DFT results

Crystal, Space group, Case, Functional, Remark, Result, expt.
tetragonal Co₈NbTi₃, P4̄m2, +1% uniaxial strain along [110], DFT (PBEsol), -, lattice parameter a 4.660 Å; c-axis length 6.548 Å; volumetric mass density 8.269 g cm⁻³; mean nearest-neighbour (NN) spacing 2.439 Å; distance from titanium to the closest atom in its first coordination shell 2.685 Å; longest Ti–X distance (X = first-shell neighbor) 2.866 Å, -
trigonal MoTaN₂, P3̄m1, -, DFT (PBE), -, lowest zone-center optical phonon frequency (negative if imaginary) 162.3 cm^-1, -
hexagonal WMoN₂, P6̄m2, +1% biaxial strain in the (0001) plane, DFT (PBEsol), -, calculated VBM–CBM gap 0.0 eV, -
orthorhombic MnTe, Cmc2₁, +0.75% uniaxial strain along [010], HSEsol, "doubtful: the step to a band edge, which was taken from another method's bands, may not hold here", calculated VBM–CBM gap 2.9 eV, "unstrained MnTe (NiAs type, P63/mmc): band gap = 1.3 eV (bulk crystal)"
PbSi2, P3m1, -, r2SCAN meta-GGA, -, volumetric mass density 5.566 g cm⁻³; mean nearest-neighbour (NN) spacing 2.506 Å; lattice parameter a 4.192 Å; c-axis length 10.33 Å; Pb-site bond length averaged over the 4 nearest neighbours 2.628 Å, -
trigonal AlIn₃NAs₃, P3m1, -, DFT (PBEsol), without LO-TO splitting, highest optical phonon frequency at Γ 678 cm^-1, -
hexagonal ScB₅N₆, P6̄2m, -, PET-OMAD-S+D3(BJ) (machine-learned potential), -, lowest zone-center optical phonon frequency (negative if imaginary) -302.1 cm^-1, -
orthorhombic Mo₃WTe₈, Imm2, -, rev-vdW-DF2, doubtful, electron effective mass m* 0.48 m0, -
In5PdSn2, Pmm2, -, SevenNet-l3i5 (machine-learned potential), doubtful: it relaxed to a cell whose proportions differ from the given one's by over 8%; without LO-TO splitting, highest optical phonon frequency at Γ 133 cm^-1, -
WMoS₄, -, free-standing 2D crystal, PET-MAD-S 1.6+D3(BJ) (machine-learned potential), -, lowest zone-center optical phonon frequency (negative if imaginary) 144.1 cm^-1, -
zinc-blende GaAs, F4̄3m, "+2% biaxial strain in the (110) plane, other dimensions held", PBE+D3, without LO-TO splitting, highest optical phonon frequency at Γ 248 cm^-1, unstrained GaAs (F-43m): highest zone-centre phonon = 269 cm⁻¹ (far-infrared ellipsometry)
rhombohedral NbTiCSi, R3m, -, DFT (PBE), -, average volume per atom 14 Å³/atom, -
orthorhombic TiHfSi₄, Amm2, -, DFT (PBE), -, average volume per atom 15 Å³/atom, -
orthorhombic TaCu₃As₂I₂, Imm2, -, DFT (PBE), doubtful: it includes the strain energy of another functional's geometry, enthalpy of formation 0.1 eV/atom, -
trigonal ZnCdMg₂Se₄, P3m1, -, DFT (PBEsol), -, bulk modulus 52 GPa, -
tetragonal NiCoSi₄, P4/mmm, "+2% biaxial strain in the (001) plane, other dimensions held", DFT (PBEsol), -, DOS within ~0.2 eV of EF 0.197 states/eV per atom; E(ε) − E(0) 12.16 meV atom⁻¹; mean biaxial stress (tension positive) 7.235 GPa, -
alpha-Si3N4, P31c, -, DFT (PBEsol), doubtful, hole effective mass mh* harmonically averaged over directions 1.384 m0, -
trigonal SiGe, P3̄m1, -, PET-OMat-S (machine-learned potential), -, average volume per atom 22 Å³/atom, -
pyrite-type SnO2, Pa-3, -, PET-OMAD-S (machine-learned potential), -, isotropic aggregate VP 6.710 km/s; transverse wave speed cT in a polycrystalline solid 3.673 km/s; θD from the mean sound velocity 546.3 K, "SnO2 (P42/mnm): Debye temperature = 570 K; SnO2 (rutile, P42/mnm): longitudinal speed of sound = 7.062 km/s (298 K, Hill average from single-crystal constants, ultrasonic pulse), transverse speed of sound = 3.75 km/s (polycrystal)"
rock-salt YN, Fm3̄m, -, DFT (PBEsol), -, G_Hill 130.5 GPa; Hill Young's modulus EH 312.6 GPa; elastic stiffness coefficient c11 353.1 GPa; elastic stiffness coefficient c12 81.95 GPa; elastic stiffness coefficient c44 127.3 GPa; VRH Poisson's ratio 0.198, -
wurtzite SiC, -, "+3% biaxial strain in the (0001) plane, other dimensions held", GFN1-xTB (tight binding), -, E(ε) − E(0) 30.82 meV atom⁻¹; mean biaxial stress (tension positive) 13.65 GPa, -
orthorhombic SnTiCaSrO₆, Pmm2, -, DFT-LDA, -, enthalpy of formation -3.0 eV/atom, -
hexagonal SnRhHf, P6̄2m, -, DFT (PBEsol), -, enthalpy of formation -0.6 eV/atom, -
cubic In₂Au, Fm3̄m, -, LAK, -, average volume per atom 25 Å³/atom, volume = 22.91 Å³/atom (diffraction)